Computed values

[HSE06 hybrid DFT] InGaAl₂Sb₄ [P3m1, No. 156], -3% biaxial strain in the (0001) plane: calculated smallest direct gap = 0.732 eV
[PBE+D3(BJ)] Cd₂Zr₂P₃Cl₃ [C2/m, No. 12]: calculated smallest direct gap = 0.803 eV
[HSE06@PBE] Zn2PBr, sheet, +1.5% uniaxial strain along a shortest lattice vector, other dimensions held: calculated smallest direct gap = 1.201 eV
[r2SCAN meta-GGA] Cd₂SeTe [P4̄m2, No. 115]: calculated smallest direct gap = 0.974 eV
[r2SCAN meta-GGA] ZnInPS [R3m]: calculated smallest direct gap = 1.238 eV
[GLLB-SC] HfNbNO₃ [P2₁, No. 4], -0.5% biaxial strain in the (001) plane: calculated smallest direct gap = 4.472 eV
[HSE06@PBE] AgH₂AlCO₅ [Imma, No. 74]: calculated smallest direct gap = 4.667 eV
[HSE06 hybrid DFT] KLaTi₂O₆ [P4/mmm, No. 123], started as Amm2: calculated smallest direct gap = 3.587 eV
[DFT (PBEsol)] Al₅Ga₃N₈ [P4̄, No. 81]: calculated smallest direct gap = 2.952 eV
[HSE06@PBE] Ca₂F₃Cl [R3m, No. 160], at 4 GPa: calculated smallest direct gap = 7.686 eV
[HSE06@PBE] Sn₂SSe₃ [P3̄m1, No. 164]: calculated smallest direct gap = 1.461 eV
[DFT (PBEsol)] HfZrO₄ [Cmmm, No. 65], -0.8% uniaxial strain along [001]: calculated smallest direct gap = 3.593 eV
[HSE06@PBE] K₂TaNbO₆ [Fm3̄m, No. 225], at 2.5 GPa: calculated smallest direct gap = 3.735 eV
[HSE06@PBE] W3MoO12 [P4], -1% biaxial strain in the (001) plane: calculated smallest direct gap = 2.455 eV
[PBE0@PBE] Pb₂CdAs₂ [Cmc2₁, No. 36], +4.5% shear strain between [100] and [001]: calculated smallest direct gap = 1.292 eV
[HSE06@PBE] 4H-SiC [P63mc], at 7.5 GPa: calculated smallest direct gap = 4.440 eV; vs experiment: SiC (cubic, F-43m) at ambient pressure: smallest direct gap 6.0 eV (300 K)
[HSE06@PBE] Li₂NbBiO₆ [R3, No. 146], -0.5% biaxial strain in the (0001) plane: calculated smallest direct gap = 3.047 eV
[r2SCAN meta-GGA] Cd₂SiO₄ [I4̄2d, No. 122]: calculated smallest direct gap = 2.117 eV
[HSE06@PBE] NbSe₂Br₂ [C2/m, No. 12]: calculated smallest direct gap = 1.274 eV
[PBE0@PBE] Y4AsO4Cl [P2/m], -1% uniaxial strain along [010]: calculated smallest direct gap = 2.613 eV
[HSE06 hybrid DFT] NaCl-type SrTe, -1.2% uniaxial strain along [001]: calculated smallest direct gap = 3.103 eV; vs experiment: unstrained SrTe (Fm-3m): smallest direct gap 3.6 eV (optical spectroscopy)
[HSE06@PBE] MgPbO₂, sheet, +4% biaxial strain in its plane: calculated smallest direct gap = 2.745 eV
[HSE06@PBE] cristobalite-type BPO4 [I-4]: calculated smallest direct gap = 9.626 eV
[DFT-LDA] Na₂HCl [R3̄m, No. 166], +3% biaxial strain in the (0001) plane: calculated smallest direct gap = 3.659 eV
[GFN1-xTB (tight binding)] WMoSe₄ [P6̄m2, No. 187], +1% biaxial strain in the (0001) plane (remark: doubtful: it relaxed to a cell whose proportions differ from the given one's by over 8%): calculated smallest direct gap = 1.188 eV; vs experiment: unstrained WMoSe4 (alloy, P63/mmc): smallest direct gap 1.6 eV (80 K, reflectance)
[r2SCAN meta-GGA] CuAu-ordered InGaP₂ [P4̄m2, No. 115]: calculated smallest direct gap = 1.422 eV; vs experiment: Ga0.5In0.5P (alloy, F-43m): band gap 1.98 eV
[HSEsol] GeTiO₄ [Cmmm, No. 65], on the lattice of GeSiO4: calculated smallest direct gap = 3.144 eV
[HSE06@PBE] Zr₂N₂ClBr, sheet: calculated smallest direct gap = 3.340 eV
[PBE0] In₃P₂As [Pmm2, No. 25], -1% biaxial strain in the (001) plane: calculated smallest direct gap = 1.670 eV
[PBE+D3(BJ)] 3R-WS₂ [R3m, No. 160]: calculated smallest direct gap = 1.927 eV; vs experiment: smallest direct gap 2.06 eV (3R, 77 K, A exciton transition energy, exciton binding not added)
[DFT (PBEsol)] K2SbNbO6 [P4/mmm], at 15 GPa: calculated smallest direct gap = 2.200 eV
[PBE0] FeAs₄ [C2/c, No. 15], +3% biaxial strain in the (100) plane (remark: doubtful: the step to a band edge, which was taken from another method's bands, may not hold here): calculated smallest direct gap = 2.471 eV